According to r2SCAN, ilmenite-type cadmium metastannate (+0.75% axial strain in the [11-20] direction) has a V/N of 13.0 Å3/atom.

According to PBEsol, AlB2-type scandium diboride has a bulk modulus K of 201 GPa. Experimentally, it has a bulk modulus of 196 GPa (powder, high-pressure X-ray diffraction).

At the r2SCAN+SOC level, Al₃BInSb₅ (space group Imm2, no. 44) (remark: doubtful: the gap is so narrow that the bands may be crossed or inverted) shows a theoretical energy band gap of 0.02 eV.

At the HSE06 level, Ba2AuAs (space group R3m) shows a theoretical minimum vertical band gap of 1.193 eV.

According to BLYP, AlP (space group P42/mnm) has a V/N of 22.5 Å3/atom.

At the r2SCAN level, B3As2Sb (space group Imm2) shows a V/N of 15.1 Å3/atom.

According to mBEEF, Bi₂IrLiO₆ (space group R3, no. 146) (-2.4% (11-20) biaxial strain) has a N(E) within ~0.2 eV of EF of 0.427 states/eV per atom.

According to LDA, CuNa₂PS₄ (space group I-4, no. 82) (remark: doubtful: it relaxed to a cell whose proportions differ from the given one's by over 8%) has a CBM effective mass of 1.82 m₀.

At the PBEsol level, MgIrZn (space group Imma) shows a bulk resistivity at room temperature of 18.6 μΩ cm.

According to PET-OMAD-S (machine-learned potential), Cu₄GaSc (space group Cmmm, no. 65) (remark: without LO-TO splitting) has a maximum zone-center phonon frequency (no LO-TO splitting) of 321 cm-1.

According to r2SCAN, CuK₅O₂Te (space group P4/mmm, no. 123) (remark: doubtful) has a CBM effective mass of 0.72 m₀.

At the r2SCAN+D3(BJ)-ATM level, Si₃Ti₂V (space group Amm2, no. 38) (under 4 GPa) shows a V/N of 13.4 Å3/atom.

According to PBEsol, Al₃AsGaN₃ (space group Cm, no. 8) has a V/N of 13.3 Å3/atom.

At the HSE06 level, Cu₂LiS₄Sb (space group I-4, no. 82) shows a theoretical minimum vertical band gap of 1.499 eV and a harmonic mean of the directional hole effective masses of 0.591 m₀.

At the PBEsol level, AuCNb₂ (space group R-3m, no. 166) shows a V/N of 14.7 Å3/atom.

According to PBEsol, In2PSb (space group R3m) (at 6 GPa) has a N(E) within ~0.2 eV of EF of 0.038 states/eV per atom.